First-principles data

trigonal MgZrPt<sub>2</sub>Al<sub>2</sub> (space group #164) was studied in r2SCAN meta-GGA, where its bandgap calculated with spin–orbit coupling (SOC) equals 0.00 eV. YPt4Ga6 (space group P-6m2) was studied in r2SCAN meta-GGA, where its NN Pt–Ga separation equals 2.53 Å and its NN Y–Ga separation equals 3.17 Å. Within r2SCAN meta-GGA, tetragonal La<sub>2</sub>Pd<sub>3</sub>CuSb<sub>4</sub> (space group #115) is found to have an electron occupation of the 5d subshell per lanthanum atom of 2.1, a barycentre of the filled part of the La 5d band referenced to the Fermi energy of -2.54 eV, an electron occupation of the 4f subshell per lanthanum atom of 0.2, a barycentre of the filled part of the La 4f band referenced to the Fermi energy of -1.67 eV, an electron occupation of the 4d subshell per palladium atom of 9.3 and a barycentre of the filled part of the Pd 4d band referenced to the Fermi energy of -3.63 eV. Within r2SCAN+rVV10, triclinic C<sub>10</sub>H<sub>11</sub>N<sub>3</sub>OS (space group #2) is found to have a valence-band separation E<sub>v1</sub> − E<sub>v2</sub> of 0.00 eV. tetragonal CaMg<sub>2</sub>SbN (space group #123) was studied in r2SCAN meta-GGA, where its electron occupation of the 5s subshell per antimony atom equals 1.8, its centroid of the occupied Sb 5s PDOS (E<sub>VBM</sub> = 0) equals -9.20 eV, its electron occupation of the 5p subshell per antimony atom equals 4.9, its centroid of the occupied Sb 5p PDOS (E<sub>VBM</sub> = 0) equals -2.19 eV, its electron occupation of the 2p subshell per nitrogen atom equals 5.0 and its centroid of the occupied N 2p PDOS (E<sub>VBM</sub> = 0) equals -2.64 eV. NiPd2B (space group Pmma) was studied in r2SCAN meta-GGA, where its mean atomic volume equals 11.6 Å3/atom. orthorhombic VPd<sub>2</sub>Au (space group #47) was studied in r2SCAN meta-GGA, where its largest on-site spin moment (sphere-integrated) equals 1.86 μB. Within r2SCAN meta-GGA, rhombohedral LaMgPdAg (space group #160) is found to have an ε″ (interband, 3 eV) of 10 and an ε″ (interband, 5 eV) of 5.0. trigonal PbHgPaBr<sub>6</sub> (space group #163) was studied in r2SCAN+rVV10, where its spin splitting between the valence band edges equals 0.57 eV and its E<sub>CBM</sub>(opposite spin) − E<sub>CBM</sub> equals 0.36 eV. La10Ga5Br4 (space group I4/mcm) was studied in r2SCAN+rVV10, where its electron occupation of the 4p subshell per gallium atom equals 2.2, its barycentre of the filled part of the Ga 4p band referenced to the Fermi energy equals -1.27 eV, its electron occupation of the 4p subshell per bromine atom equals 5.2 and its barycentre of the filled part of the Br 4p band referenced to the Fermi energy equals -5.62 eV. The 99Ru Mössbauer spectrum of cubic Sc<sub>2</sub>Ru<sub>6</sub>BC (space group #225) was studied in r2SCAN meta-GGA, where its ruthenium isomer shift referenced to metallic ruthenium equals -0.23 mm/s, its nuclear quadrupole coupling constant of ruthenium equals -0.84 mm/s, its electric field gradient V<sub>zz</sub> at Ru equals -10.9 ×10²¹ V/m² and its asymmetry parameter η of the Ru EFG tensor equals 0.00. monoclinic AuAsO<sub>2</sub> (space group #5) was studied in r2SCAN+rVV10, where its slope of E<sub>g</sub> versus pressure equals -123 meV/GPa, its theoretical hydrostatic deformation potential of the gap (dE_g/dlnV) equals 4.34 eV, its theoretical direct band gap deformation potential ∂E<sub>g</sub>,dir/∂ln V equals 4.34 eV and its incompressibility K equals 35.3 GPa. Within r2SCAN+rVV10, cubic Fr<sub>6</sub>BaCl<sub>8</sub> (space group #225) is found to have an electron effective mass m* of 0.42 m_0. pseudocubic Si3P4 (space group P-43m) was studied in r2SCAN meta-GGA, where its slope of E<sub>g</sub> versus pressure equals -37.9 meV/GPa, its theoretical hydrostatic deformation potential of the gap (dE_g/dlnV) equals 2.98 eV, its theoretical direct band gap deformation potential ∂E<sub>g</sub>,dir/∂ln V equals 2.48 eV and its incompressibility K equals 78.5 GPa. Within r2SCAN+rVV10, C10H11Br3N4NiO (space group P-1) is found to have an average net Bader charge per Ni atom of 1.18 e, an average net Bader charge per C atom of 0.40 e, an average net Bader charge per O atom of -1.22 e, an average net Bader charge per N atom of -1.30 e, an average net Bader charge per H atom of 0.22 e and an average net Bader charge per Br atom of -0.43 e. Within r2SCAN meta-GGA, Th5Sn4 (space group P63/mcm) is found to have an interband ε<sub>2</sub> averaged over 800–2500 nm of 37. Within r2SCAN meta-GGA, tetragonal Sc<sub>3</sub>PdAu<sub>2</sub> (space group #123) is found to have a mean atomic volume of 18.9 Å3/atom. tetragonal Fe<sub>3</sub>Co<sub>4</sub>Si (space group #139) was studied in r2SCAN meta-GGA, where its heat of formation equals -0.30 eV atom⁻¹. hexagonal ordered VSe<sub>1.5</sub>S<sub>0.5</sub> (space group #187) was studied in r2SCAN with spin–orbit coupling, where its MAE/V equals -0.89 MJ/m³ and its magnetocrystalline anisotropy energy equals -0.33 meV per magnetic atom. Within r2SCAN meta-GGA, monoclinic calcium hexaborate (space group #14) is found to have an electric field gradient V<sub>zz</sub> at Ca of -4.39 ×10²¹ V/m², an asymmetry parameter η of the Ca EFG tensor of 0.76, an abs(C<sub>Q</sub>) for Ca of 4.33 MHz and a position of the highest-frequency peak in the calcium NQR spectrum of 0.871 MHz. Within r2SCAN meta-GGA, orthorhombic Ag<sub>5</sub>Al<sub>7</sub> (space group #38) is found to have a heat of formation of 0.00 eV atom⁻¹. Within r2SCAN+rVV10, tetragonal LaSnSe (space group #139) is found to have an ε″ (interband, 3 eV) of 10 and an ε″ (interband, 5 eV) of 7.4. orthorhombic InAsSe<sub>3</sub> (space group #36) was studied in r2SCAN+rVV10, where its hole density-of-states effective mass equals 1.4 m_0, its valence band effective density of states N<sub>v</sub> at 300 K equals 4.2e+19 per cm³ and its valence-band separation E<sub>v1</sub> − E<sub>v2</sub> equals 0.05 eV. monoclinic Cs<sub>2</sub>AgH<sub>3</sub> (space group #15) was studied in r2SCAN meta-GGA, where its C46 equals -0.5 GPa. orthorhombic Y<sub>3</sub>Rh<sub>3</sub>Ga<sub>8</sub> (space group #71) was studied in r2SCAN meta-GGA, where its mean Y Bader volume equals 15.5 Å³, its mean Rh Bader volume equals 19.8 Å³ and its mean Ga Bader volume equals 18.0 Å³. hexagonal SrPd<sub>2</sub>Cu<sub>3</sub> (space group #191) was studied in r2SCAN meta-GGA, where its reflectance dip wavelength equals 440 nm and its minimum reflectance of the dip equals 45 %. trigonal YInSe<sub>3</sub> (space group #156) was studied in r2SCAN+rVV10 shifted to the HSE06 gap, where its n<sub>∞</sub> equals 2.62, its ε<sub>∞</sub> equals 6.87, its refractive index at a wavelength of 589 nm equals 2.87, its birefringence Δn at long wavelengths equals 0.098, its optical anisotropy Δn (589 nm) equals 0.156 and its direct absorption onset at α = 1 μm⁻¹ equals 1.61 eV. NiPdO3 (space group C2/c) was studied in r2SCAN+U, where its m<sub>h</sub> at 14° to the (100) plane normal equals 3.1 m_0, its m<sub>h</sub>* (∥ b) equals 5.5 m_0 and its effective hole mass along a direction tilted 14° from the c axis equals 9.5 m_0. Within r2SCAN meta-GGA, Zr3Ti2In3 (space group P63/mcm) is found to have a heat of formation of -0.32 eV atom⁻¹. Within r2SCAN meta-GGA, tetragonal beryllia (space group #87) is found to have a mean atomic volume of 8.0 Å3/atom. Measurements on BeO (P63mc) find a volume of 6.90 Å³/atom (diffraction). monoclinic YWN<sub>3</sub> (space group #11) was studied in r2SCAN shifted to the HSE06 gap, where its n at 589 nm along the indicatrix axis 32° from the crystallographic c axis equals 2.62, its index of refraction at 589 nm along a principal axis tilted 51° from a equals 2.78 and its n<sub>b</sub>(589 nm) equals 2.81. orthorhombic Hf<sub>3</sub>MnIr<sub>2</sub> (space group #65) was studied in r2SCAN meta-GGA, where its lightness (L*) equals 77, its colour parameter a* equals 0.00, its CIELAB yellow-blue coordinate b* equals 0.00 and its chroma (C*<sub>ab</sub>) equals 0.00.